First-principles data

Crystal & Space group & System & Functional & Remark & Result & measured \\
\hline
TaZn3 & P4/mmm & W substituting for Ta, 1 in 8 & rev-vdW-DF2 & doubtful: it includes the strain energy of another functional's geometry & ΔE_sub 0.91 eV & - \\
tetragonal KGaTe2 & I-42d & - & DFT (LDA) & - & volume per atom 33.6 Å³ per atom & - \\
NaAlSe2 & I-42d & - & DFT-PBEsol & - & ΔH_f -1.00 eV/atom & - \\
La2Y3 & R-3m & - & DFT-r2SCAN & - & a-axis lattice constant 3.674 Å; unit-cell parameter c 44.39 Å; density ρ 5.226 g/cm3; mean nearest-neighbour (NN) spacing 3.614 Å; shortest interatomic contact 3.572 Å & - \\
Mg2MnO3 & C2/m & Ca substituting for Mg, 1 in 8 & r2SCAN+rVV10 & doubtful: it includes the strain energy of another functional's geometry & ΔE_sub 0.24 eV & - \\
triclinic AgHgF6 & P-1 & neutral F interstitial, 32-atom supercell, referenced to the pure elements & DFT-HSE06 & doubtful: it includes the strain energy of another functional's geometry & formation enthalpy 0.62 eV & - \\
Mn3Fe3Ga2 & Pmmm & - & DFT-r2SCAN & - & electronic density of states near the Fermi level (within about 0.4 eV) 0.611 states/eV per atom; DOS spin polarization near E_F -55.67 %; maximum spin magnetic moment on a single atom 3.504 μ_B & - \\
orthorhombic InAl2P2As & Imm2 & - & r2SCANh & - & volume per atom 22.8 Å³ per atom & - \\
tetragonal IrGaAl4 & I41/amd & - & DFT-r2SCAN & - & electronic density of states near the Fermi level (within about 0.4 eV) 0.315 states/eV per atom & - \\
tetragonal ordered WGe0.2Si1.8 & I4mm & - & DFT-r2SCAN & - & electronic density of states near the Fermi level (within about 0.4 eV) 0.110 states/eV per atom & - \\
tetragonal MnPdAl2(1 1 0) surface & P4/mmm & film 8.0 angstroms in thickness & vdW-DF-C09 & - & calculated energy gap 0.00 eV & - \\
monoclinic Pt2CoNiAl6 & Pm & - & SG4 & - & volume per atom 14.7 Å³ per atom & - \\
orthorhombic Pd2B & Pnnm & Ga incorporated on the B sublattice, 1/8 substitution & DFT-HSE06 & - & electronic density of states near the Fermi level (within about 0.4 eV) 0.209 states/eV per atom & - \\
monoclinic La2Zr2GeO9 & C2/m & neutral Ge-on-Zr antisite defect (site 1 of 2), 28-atom supercell, referenced to the pure elements & DFT-PBEsol & - & formation enthalpy 4.83 eV & - \\
tetragonal ordered Mg3Ga0.5Al0.5 & P4/mmm & Pb incorporated on the Al sublattice, 1/4 substitution & r2SCAN+SOC & - & electronic density of states near the Fermi level (within about 0.4 eV) 0.379 states/eV per atom & - \\
β1-K2UF6(10-10) surface & - & film 22.7 angstroms in thickness & DFT-r2SCAN & - & surface energy 0.35 J m⁻² & - \\
monoclinic KLiZnO2 & C2/m & - & DFT-r2SCAN & - & ΔH_f -1.71 eV/atom & - \\
Ti6SnSb2 & - & thin film exposing the (10-10) face, roughly 12 angstroms thick, using the ordered phase's crystallographic axes & DFT-HSE06 & - & calculated energy gap 0.00 eV & - \\
monoclinic Ba8AuIn2(1 1 0) surface & C2/m & film 11.2 angstroms in thickness & DFT-HSE06 & doubtful: it includes the strain energy of another functional's geometry & surface energy 0.41 J m⁻² & - \\
Ga4P3As & Pm & - & DFT-HSE06 & - & calculated largest energy gap near the Fermi level 1.190 eV; calculated HOMO-LUMO gap 1.190 eV & GaP0.75As0.25 (alloy, F-43m): band gap 2.12 eV (300 K, indirect, single-crystal epitaxial film, optical measurement) \\
tetragonal La2Ni4GaSi3 & P-4m2 & neutral vacancy on the Si sublattice (4-fold site), supercell size: 30 atoms & DFT (LDA) & - & electronic density of states near the Fermi level (within about 0.4 eV) 0.777 states/eV per atom & - \\
monoclinic ordered Sn0.0625Ge0.75Si0.1875 & Pm & - & DFT-r2SCAN & - & a-axis lattice constant 6.961 Å; lattice constant b 4.017 Å; unit-cell parameter c 13.32 Å & - \\
tetragonal Hf2MoRu & P4/mmm & Au incorporated on the Ru sublattice, 1/8 substitution & SG4 & - & electronic density of states near the Fermi level (within about 0.4 eV) 0.828 states/eV per atom & - \\
Au4In3Sb & Pmm2 & - & WC & doubtful: it includes the strain energy of another functional's geometry & ΔH_f -0.14 eV/atom & - \\
tetragonal YSeF & P4/nmm & neutral vacancy on the F sublattice, 24-atom supercell, referenced to the pure elements & MS-B86bl & doubtful: it includes the strain energy of another functional's geometry & formation enthalpy 5.52 eV & - \\
monoclinic KRbNbBr2I4 & C2 & - & vdW-DF3-opt2 & doubtful: it includes the strain energy of another functional's geometry & ΔH_f -1.34 eV/atom & - \\
trigonal ordered Cd0.5Zn0.5Se0.25Te0.75 & P3m1 & Bi incorporated on the Te sublattice (site 2 of 3), 1/12 substitution & DFT (LDA) & doubtful: it includes the strain energy of another functional's geometry & ΔE_sub 1.57 eV & - \\
rhombohedral NaLi4NBr2(11-20) surface & R-3m & film 3.8 angstroms in thickness & DFT-HSE06 & - & surface energy 0.22 J m⁻² & - \\
rhombohedral ordered In0.2Ga0.2Al0.6P(11-20) surface & R3m & film 3.9 angstroms in thickness & HSE03 & - & electron affinity 3.52 eV & - \\
rhombohedral NaCd4P3(11-20) surface & R-3m & film 6.5 angstroms in thickness & DFT-HSE06 & - & calculated energy gap 0.66 eV & NaCd4P3 (R-3m): band gap 1.0 eV (nanostructure, diffuse reflectance) \\
tetragonal YGaAl6N8 & P-42m & Ba incorporated on the Y sublattice, 1/4 substitution & RS-DDH & - & calculated largest energy gap near the Fermi level 2.502 eV; calculated HOMO-LUMO gap 0.947 eV; total magnetic moment per cell 1 μ_B; maximum spin magnetic moment on a single atom 0.169 μ_B & - \\
monoclinic Ga2Al3BSb4As2 & Cm & - & DFT-r2SCAN & - & conduction-band effective mass 0.18 m_0 & - \\